DFT results

Calculations on CoPd intermetallic (space group R-3m) ([0001] axis strained by +2.25%, remaining dimensions unchanged) with revTPSS yield a magnetization M of 1.10 μ_B/atom. Experiment gives unstrained CoPd (alloy, Fm-3m) a saturation moment per atom of 1.165 μB (magnetic induction).

Calculations on CuCo7V4O16 (copper cobalt vanadium oxide) (space group Pmm2) with r2SCAN yield a magnetization M of 0.07 μ_B/atom.

With SCAN, we obtain for LaFeAl2O6 (lanthanum iron aluminum oxide) (space group I-42m) (remark: not the ground state) a magnetization M of 0.50 μ_B/atom.

With r2SCAN+rVV10, we obtain for FeBC (space group P6_3mc) (+1% (11-20) biaxial strain) a magnetization M of 0.99 μ_B/atom.

With HSE06, we obtain for Hf2WVO8 (hafnium tungsten vanadium oxide) (space group Cmmm) a magnetization M of 0.25 μ_B/atom.

Calculations on Ba2PbOsO6 (space group Fm-3m) (at 3 GPa) with LDA yield a magnetization M of 0.18 μ_B/atom.

With PBE, we obtain for half-Heusler MnPtSb a magnetization M of 1.36 μ_B/atom. Measurements on it find a saturation moment per atom of 1.38 μB (C1b, 0 K, slowly cooled from 850 C, ordered).

With revPBE, we obtain for MnRhNiSn intermetallic (space group F-43m) (ε_biax = +3% in the (111) plane, all other strains zero) a magnetization M of 1.12 μ_B/atom. Experiment gives unstrained MnRhNiSn (L2_1 Heusler, Fm-3m) a saturation moment per atom of 1.01 μB.

Calculations on FePb2TaO6 (iron lead tantalum oxide) (space group Fm-3m) (+1% (111) biaxial strain) with PBEsol (remark: doubtful) yield a magnetization M of 0.50 μ_B/atom.

With PBEsol, we obtain for KMnBi (space group P4/nmm) a magnetization M of 0.00 μ_B/atom.

With PBEsol, we obtain for Mn6PtNi5 intermetallic (space group P2/m) (-3.6% (010) biaxial strain) a magnetization M of 2.18 μ_B/atom.

Calculations on VO (space group I4/mmm) with RPBE yield a magnetization M of 0.00 μ_B/atom.

With PBEsol, we obtain for Zr2CrB2 (zirconium chromium boride) (space group P4/mbm) (+2% (001) biaxial strain) (remark: not the ground state) a magnetization M of 0.18 μ_B/atom.

Calculations on Na4RuIrO6 (sodium ruthenium iridium oxide) (space group C2) (external pressure of 6 GPa) with r2SCAN+rVV10 yield a magnetization M of 0.25 μ_B/atom.

With PBEsol, we obtain for Fe3Pt2Ni3 intermetallic (space group Pmmm) (-0.5% (010) biaxial strain) a magnetization M of 1.38 μ_B/atom.

Calculations on Eu3PBi (space group P-6m2) (in the unit cell of Ba3PBi) with PBE yield a magnetization M of 4.19 μ_B/atom.